## C₂HfSi (R3m)
PET-MAD-S 1.6 (machine-learned potential) results
incompressibility: 158 GPa

## naquite (FeSi), (111)-plane biaxial strain: -2%
r2SCAN+rVV10 results
E_strained − E_unstrained: 15.62 meV per atom
average in-plane normal stress (+ tensile, − compressive): -12.04 GPa

## γ-AlTi (P4/mmm), (100)-plane biaxial strain: +1.2%
PBEsol results
density of states within about 0.2 eV of the Fermi energy: 0.910 states/eV per atom
mean magnitude of the group velocity on the Fermi surface: 3.705 10⁵ m/s
E_strained − E_unstrained: 3.272 meV per atom
average in-plane normal stress (+ tensile, − compressive): 2.751 GPa

## LaYNi8B2 (P6/mmm)
PBE results
magnetic moment per atom: 0.00 μ_B/atom

## Ta4AlC3 (P63/mmc), +2.4% biaxial strain in the (0001) plane
r2SCAN results
cell length a: 3.200 angstrom
c-axis length: 23.73 angstrom
mass per unit volume: 12.42 g cm⁻³
⟨dNN⟩: 2.294 angstrom
shortest Ta–neighbor distance in the first coordination shell: 2.189 angstrom
longest Ta–X distance (X = first-shell neighbor): 2.270 angstrom
experiment: unstrained Ta4AlC3 (MAX phase, P63/mmc): a = 3.08, c = 23.7 Å; unstrained Ta4AlC3 (β, 413 MAX phase, P63/mmc): density = 13.2 g/cm³

## Na2TaBiO6 (P4/mmm)
revPBE results
remark: doubtful
density of states within about 0.2 eV of the Fermi energy: 0.127 states/eV per atom

## Ag₂CdGeSe₄ (Fmm2)
PBEsol0 results
remark: doubtful: it includes the strain energy of another functional's geometry
E − E(I4̄ ordering): 10.39 meV per atom

## La₃N₃O₄Ta₂ (I4̄m2)
PET-OMAD-S (machine-learned potential) results
volume per atom: 14.0 A^3/atom

## Ba2SrTi3O9 (Pmm2), -3.6% uniaxial strain along [001], other dimensions held
SevenNet-l3i5+D3(BJ) (machine-learned potential) results
remark: doubtful
E_strained − E_unstrained: 8.720 meV per atom
uniaxial stress σ (positive in tension): -7.235 GPa

## alpha-Sc
PET-MAD-S 1.6 (machine-learned potential) results
arithmetic mean of the Voigt and Reuss shear moduli: 34.80 GPa
VRH Young's modulus: 84.08 GPa
elastic stiffness constant C11: 97.10 GPa
elastic stiffness constant C12: 26.80 GPa
elastic stiffness constant C13: 24.17 GPa
elastic stiffness constant C33: 88.11 GPa
experiment: shear modulus = 29.4 GPa (α, hcp, 300 K), Young's modulus = 74.4 GPa (CRC handbook value), C11 = 98.6 GPa (single crystal, 300 K), C12 = 44.8 GPa (single crystal, 300 K), C13 = 29.4 GPa (295 K, measured values compiled by Hearmon), C33 = 105.1 GPa (α, close-packed hexagonal, single crystal, 300 K)

## TiCoCuAl (P4mm)
r2SCAN results
volume per atom: 12.8 A^3/atom

## ZnSO4 (F-43m)
PBE results
cell length a: 7.863 angstrom
mass per unit volume: 2.205 g cm⁻³
⟨dNN⟩: 1.550 angstrom
experiment: ZnSO4 (zinkosite, Pnma): density = 3.883 g/cm³ (298 K)